We ran GGA-PBEsol on Ag2BiGaO4 [P-3m1] and found that its elastic Debye temperature is 245.2 K. When monoclinic NaOH [P21/m] is calculated with AM05, the elastic Debye temperature is 420.8 K. When hafnium(IV) telluride (HfTe2) [Pa-3] is calculated with r²SCAN+D3(BJ), the elastic Debye temperature is 213.0 K. When InGa3P3As [P3m1] is calculated with GGA-PBEsol, the elastic Debye temperature is 359.5 K. When bcc Fe [Im-3m] is calculated with r2SCAN meta-GGA, the elastic Debye temperature is 421.4 K. In experiments on Fe (Im-3m), the Debye temperature is 453 K (calorimetric, fit to whole heat capacity curve). We ran PBE+D3 on indium(II) telluride (InTe) [P6_3/mmc] and found that its elastic Debye temperature is 201.6 K. In experiments on InTe (I4/mcm), the Debye temperature is 169 K (single crystal, calorimetric, T^3 term of the specific heat). We ran GGA-PBEsol on HgMg3S2Se2 [P3m1] and found that its elastic Debye temperature is 224.2 K. When YScN2 [P4/mmm] is calculated with r2SCAN meta-GGA, the elastic Debye temperature is 735.5 K.